Calculated properties

1. Ag4S3O3 (space group P1, No. 1), at a pressure of 2.5 GPa: r²SCAN cell parameter a 3.986 angstrom, b-axis length 5.929 angstrom, cell parameter along the c axis 7.326 angstrom, D_calc 5.985 g/cm³, nearest-neighbor distance averaged over all atoms 2.110 angstrom, shortest O nearest-neighbour distance 1.989 angstrom
2. CaS (calcium sulfide) (space group P6_3/mmc, No. 194), uniaxially strained by -1% along [11-20]: MACE-MPA-0 (machine-learned potential) atomic volume 23.6 A^3/atom [expt.: unstrained CaS (Fm-3m): volume = 23.03 Å³/atom (diffraction)]
3. Zr4AgAl3 (space group I4/mmm): PET-OMat-S (machine-learned potential) frequency of the lowest Γ-point optical mode (negative values denote imaginary frequencies) 93.98 cm⁻¹
4. Sc2ZrIn (space group P4/mmm), +1% biaxial strain in the (001) plane: DFT-LDA (remark: without LO-TO splitting) ω_max(Γ) 220 cm⁻¹